Calculated properties

At the PBEsol level, TiTa₂GeC₄ [No. 160] shows a formation energy of -0.22 eV per atom.

At the r2SCAN level, La₂Zn₅Al₃ [No. 115] shows a volume of 19.9 Å³ per atom.

At the PET-OMAD-S+D3(BJ) (machine-learned potential) level, KSrSb [No. 129] (remark: without LO-TO splitting) shows a highest zone-center phonon of 151 cm⁻¹.

At the LDA level, Co₂PtPd [No. 47] shows a density of states within about 0.2 eV of the Fermi level of 1.196 states/eV per atom, a mean Fermi velocity of 3.084 10⁵ m/s, a spin polarisation near the Fermi level of -67.56 %, a largest spin moment on one atom of 1.786 μB, a magnetocrystalline anisotropy (positive for an easy axis) of 0.411 meV/atom and a magnetocrystalline anisotropy per volume (positive for an easy axis) of 5.141 MJ/m³.

At the r2SCAN level, Pb4CdS2Se3 [R-3m] (on the lattice of Pb4MgS2Se3) shows a bulk modulus of 61 GPa.

At the PBEsol level, C15 Laves phase TaV₂ shows a density of states within about 0.2 eV of the Fermi level of 1.514 states/eV per atom.

At the r2SCAN level, NiTi2Ge2 [C2/m] shows a lattice constant a of 9.425 Å, a lattice constant b of 3.834 Å, a lattice constant c of 9.164 Å, a density of 6.739 g/cm³, a mean distance to the nearest neighbour of 2.416 Å and a β of the conventional cell of 116.9 °.

At the PBEsol level, Ba₂ScBiTi₂O₉ [No. 65] shows a formation energy of -2.92 eV per atom.

According to PBEsol, 2H-strontium nickelate (remark: doubtful: two programs disagree under PBEsol) has a reflectance at 589 nm of 40.04 %, an extinction coefficient at 589 nm of 1.545 and a refractive index at 193 nm of 1.128.

At the PET-OMat-S (machine-learned potential) level, IrPtNi2Al4 [R-3m] shows an elastic constant C44 of 35.49 GPa, a Poisson's ratio (Hill average) of 0.402, a longitudinal speed of sound in a polycrystal of 4.871 km/s, a transverse speed of sound in a polycrystal of 1.970 km/s and an elastic Debye temperature of 280.5 K.

At the PBEsol level, IrNiPd₄ [No. 38] (+1.5% biaxial strain in the (001) plane) shows a longest distance from Ir to its first shell of neighbours of 2.781 Å and a strain normal to the (001) plane of -1.361 %.

At the PBE+U level, FeMoO₃F₂ [No. 63] shows a volume of 13.5 Å³ per atom.

According to DD-RSH-CAM, Rb4TeSSe4 [Cm] has a theoretical band gap of 2.29 eV.

At the PBEsol level, TaTi₃Si₄C₈ [No. 160] (at 2 GPa) shows a density of states within about 0.4 eV of the Fermi level of 0.177 states/eV per atom.

According to LAK, RuWO₅ [No. 38] (+1.5% biaxial strain in the (100) plane) has a theoretical band gap of 0.00 eV.

In experiments on AgBiS2 (P-3m1), the volume is 22.79 Å³/atom (diffraction). At the r2SCAN+D3(BJ) level, silver bismuth sulphide (AgBiS₂) [No. 160] shows a volume of 26.0 Å³ per atom.